Computed values

With rSCAN, we obtain for TaSi2CGe2 (space group P3m1) (-4.5% (0001) biaxial strain) a calculated band-gap energy of 0.0 eV.
Calculations on NiPtFe2 (space group Pmmm) (+3% (001) biaxial strain) with r²SCAN yield a calculated band-gap energy of 0.0 eV.
With PW91, we obtain for Ti2ZrBa3O9 (space group Pmm2) a calculated band-gap energy of 2.1 eV.
With r2SCAN+rVV10, we obtain for PbTiBa2O6 (space group P4/mmm) a calculated band-gap energy of 0.8 eV.
Calculations on Al2InNSb2 (space group I-4m2) with PW91 yield a calculated band-gap energy of 0.0 eV.
With HSE06@PBE, we obtain for a 2D form of BiSb3S6 a calculated band-gap energy of 1.2 eV.
With PBE0@PBE, we obtain for Mg2GeSnO6 (space group R3) a calculated band-gap energy of 5.7 eV.
Calculations on zinc-blende SnC (space group F-43m) with rev-vdW-DF2 yield a calculated band-gap energy of 0.6 eV.
With LDA, we obtain for AlBP2 (space group R3m) a calculated band-gap energy of 0.4 eV.
With PBEsol, we obtain for CrIn2O6 (space group P-31m) (+3% [0001] uniaxial strain, lateral dimensions fixed) a calculated band-gap energy of 0.5 eV.
Calculations on α-AlCaF5 (space group C2/c) (strained +4.5% in shear between [001] and [010]) with PBE0@PBE yield a calculated band-gap energy of 10.2 eV.
Calculations on ordered Ga0.625Al0.375N (space group Cm) (+1.5% [001] uniaxial strain, lateral dimensions fixed) with PBEsol yield a calculated band-gap energy of 2.5 eV.
With HSE06@PBE, we obtain for AlCaLiF6 (space group P-31m) a calculated band-gap energy of 5.0 eV. As measured, AlCaLiF6 (P-31c) has an optical gap of 11.07 eV (VUV absorption edge at 112 nm).
With HSE06@PBE, we obtain for CdMgGe2P4 (space group I-4) (+2.4% (001) biaxial strain) a calculated band-gap energy of 1.9 eV.
Calculations on α-Li2O (at a pressure of 12 GPa) with GW (G0W0@LDA) yield a calculated band-gap energy of 8.1 eV. Experimentally, Li2O (Fm-3m) at ambient pressure has a band gap of 8.0 eV.
Calculations on Ag3Cl2Br (space group P-6m2) with GW (G0W0@PBE) yield a calculated band-gap energy of 1.9 eV.
Calculations on 18H-SiC (space group P3m1) with PBE yield a calculated band-gap energy of 2.0 eV. Measurements on SiC (phase not stated) find a band gap of 3.2 eV.
Calculations on Ba2SnPbO6 (space group P4/mmm) with HSEsol (remark: doubtful: the step to a band edge, which was taken from another method's bands, may not hold here) yield a calculated band-gap energy of 0.5 eV.
With GW (G0W0@PBEsol), we obtain for CuPt-ordered Ga0.5Al0.5As (space group R3m) a calculated band-gap energy of 1.4 eV.
Calculations on HfTiV2Se8 (space group Cmm2) with r²SCAN yield a calculated band-gap energy of 0.0 eV.
Calculations on Ga3AlP2As2 (space group Cm) with r²SCAN yield a calculated band-gap energy of 1.6 eV.
Calculations on GaS (space group P-6m2) (in the GaSe lattice) with HSE06@PBE yield a calculated band-gap energy of 1.6 eV. Experimentally, unstrained GaS (beta polytype, hexagonal, P63/mmc) has a band gap of 2.53 eV (300 K, photomodulated reflectance).
Calculations on Cu5Mo2Ti3 (space group P3m1) (at a pressure of 10 GPa) with AM05 yield a calculated band-gap energy of 0.0 eV.
Calculations on SnLi8O6 (space group R-3) with SCAN yield a calculated band-gap energy of 4.7 eV.